First-principles data

A (110)-oriented surface of platinum (space group I4/mmm, #139) (16.6 Å thick film) was studied in r²SCAN+SOC, where its workfunction equals 5.62 eV. Measurements on Pt (Fm-3m) find a work function of 5.4 eV ((110) face). A (001)-oriented surface of Ba3Pd2Zn4 (space group C2/m, #12) (8.8 Å thick film) was studied in r2SCAN, where its workfunction equals 2.66 eV. The Ga_V defect in kagome-staircase nickel orthovanadate (1/4 substitution) was studied in r2SCAN, where its energy of substitution equals 4.79 eV. CaPt2O4 (space group P4_2/mmc, #131) was studied in optB86b-vdW, where its density of electronic states g(E) within roughly 0.4 eV on either side of the Fermi level equals 0.626 states/eV per atom.